DFT results

CoNiSi2 (Pmc21) was studied in PET-OMat-S (machine-learned potential), where its volume equals 11.9 Å³/atom. A neutral gallium-on-germanium antisite defect (site 1 of 2) in GaGe₂SbTe₅ (P3m1) (36-atom supercell, elemental reference states) was studied in rev-vdW-DF2, where its formation energy equals -0.21 eV. the Hf₂N₂O (101) surface (I4/mmm) (t_film = 3.7 Å) was studied in DFT-r2SCAN, where its surface energy equals 1.12 J/m2. Within DFT (LDA), ScGa₃C₃ (scandium gallium carbide) (P6̄m2) is found to have a density of states within about 0.2 eV of the Fermi level of 0.572 states/eV per atom. NiIrGeSi (Pmm2) was studied in MACE-MPA-0 (machine-learned potential), where its bulk modulus equals 147 GPa. Within DFT (LDA), Si₅C₂Ge₃ (Cm) is found to have a density of states within about 0.4 eV of the Fermi level of 0.092 states/eV per atom. Cs4SnGeI12 (R-3m) was studied in PET-OMAD-S (machine-learned potential), where its volume equals 41.3 Å³/atom. TiPtSi (titanium platinum silicide) (Pnma) was studied in HSE06+D3(BJ)-ATM, where its calculated gap between filled and empty levels equals 0.136 eV. The (010) surface of InGaAl₂N₄ (indium gallium aluminum nitride) (Cm) (t_film = 6.4 Å) was studied in DFT-PBEsol, where its ionization energy equals 5.67 eV. The (110) surface of Lu2Si2O7 (C2/m) (5.3 Å film) was studied in DFT-PBE, where its mean distance to the nearest neighbour equals 1.734 Å, its distance between the film's outermost nuclei equals 4.103 Å and its shortest distance between two atoms equals 1.629 Å. SnSi2Ge3 (P3m1) was studied in DFT-PBE, where its density of states within about 0.4 eV of the Fermi level equals 0.078 states/eV per atom. Within DFT-PBE, a neutral aluminum-on-silver antisite defect in intermetallic AlAg₃ (Pm3̄m) (32-site supercell, μ_Al at the Al-rich limit) is found to have a formation energy of -0.10 eV. Within PET-OMat-S (machine-learned potential), neutral carbon at an interstitial site in Mn5Si3-type V₅Si₃ (32-site supercell, μ_V at the V-rich limit) is found to have a formation energy of -2.39 eV. Within DFT-PBE, the FeB-type ZrGe (010) surface (t_film = 7.9 Å) is found to have a surface energy of 1.49 J/m2. Within RPBE+D3, an antimony atom occupying a selenium lattice site (next to 3 In) in InGaSe₂ (indium gallium selenide) (R3m) (1 out of 14) (remark: doubtful: it includes the strain energy of another functional's geometry) is found to have a substitution energy of 1.84 eV. A neutral native tungsten interstitial in NbWTe₄ (niobium tungsten telluride) (P6̄m2) (24-atom supercell, elemental reference states) was studied in rev-vdW-DF2, where its formation energy equals 2.42 eV. Within DFT-PBE, a (112̄0)-oriented slab of CdHgS₂ (cadmium mercury sulfide) (~8 Å thick, outermost S replaced by Te) is found to have an electron affinity of 3.73 eV. Within AM05, the ZrNF (110) surface (F4̄3m) (t_film = 9.1 Å) is found to have a surface energy of 1.02 J/m2. The (001) surface of ThGe₂ (thorium germanide) (Cmcm) (t_film = 9.9 Å) was studied in DFT-r2SCAN, where its calculated band gap equals 0.00 eV. Within DFT-PBEsol, intermetallic Ni₃In₂Bi₂ (C2/m) is found to have a calculated band gap of 0.00 eV. A selenium atom occupying a bromine lattice site in Cs₂IBr (I4/mmm) (-0.8% (001) epitaxial strain, dopant fraction 1/8) was studied in PET-OMat-S (machine-learned potential), where its substitution energy equals 2.50 eV. The (100) surface of TaNbN (P4/nmm) (7.9 Å film) was studied in DFT-r2SCAN (remark: doubtful: it includes the strain energy of another functional's geometry), where its surface energy equals 2.53 J/m2. Within DFT-r2SCAN, NbTaV2Se8 (P-1) is found to have a density of 6.492 g/cm³, a mean distance to the nearest neighbour of 2.535 Å, a lattice constant a of 6.411 Å, a lattice constant b of 6.669 Å, a lattice constant c of 6.681 Å and a mean distance from V to its 6 nearest neighbours of 2.552 Å. As measured, SrSi2 (P4132) has a band gap of 0.04 eV (polycrystal, electrical transport). SrSi2 (P4132) was studied in PBE0+D3(BJ), where its calculated widest gap near the Fermi level equals 0.692 eV and its calculated gap between filled and empty levels equals 0.692 eV.